Calculated properties

- Hg2SeTe [R3m], (11-20) surface, 6.7 Å film: DFT (PBEsol) calculated direct gap Eg,dir 0.709 eV
- rutile MgF2(001) slab, 7.7 Å slab: HSE06@PBE calculated direct gap Eg,dir 8.112 eV [lab value: bulk MgF2 (P42/mnm): band gap = 12.4 eV (reflectance)]
- HfZrO4 [Pmmn], (100) surface, 5.4 Å film: PBE0@PBE calculated direct gap Eg,dir 5.062 eV
- rock-salt YN(001) slab, 7.4 Å slab: HSE06@PBE calculated direct gap Eg,dir 1.487 eV [lab value: bulk YN (Fm-3m): smallest direct gap = 1.45 eV (powder, optical absorption edge)]
- MgHg2Zn3O6(100) slab [C2], 5.1 Å slab: DFT (PBEsol) calculated direct gap Eg,dir 1.883 eV
- AlN(11-20) slab, 7.8 Å slab: DFT (PBEsol) calculated direct gap Eg,dir 2.706 eV [lab value: bulk AlN (2H, P63mc): band gap = 6.2 eV (direct)]
- WMoS4 [C2/m], sheet, 1 layer: HSE06@PBE calculated direct gap Eg,dir 2.352 eV [lab value: bulk WMoS4 (alloy, P63/mmc): smallest direct gap = 1.85 eV (photoluminescence)]
- CuIn2PS2 [I-4m2], (100) surface, 4.0 Å film: DFT (PBEsol) calculated direct gap Eg,dir 0.830 eV
- TaNbO5 [P21/m], (010) surface, 9.6 Å film: HSE06@PBE calculated direct gap Eg,dir 4.183 eV
- BAlN2(010) slab [Pmn2_1], 15.1 Å slab: RPBE (remark: doubtful: the gap is so narrow that the bands may be crossed or inverted) calculated direct gap Eg,dir 0.268 eV
- M'-YTaO4(010) slab [P2/c], 5.5 Å slab: HSE06@PBE calculated direct gap Eg,dir 6.574 eV [lab value: bulk YTaO4 (C2/c): optical gap = 5.0 eV (single crystal, absorption edge from Tauc plots of polarized transmittance)]
- GeSb2Se4 [R3m], sheet, 1 layer: HSE03 calculated direct gap Eg,dir 0.555 eV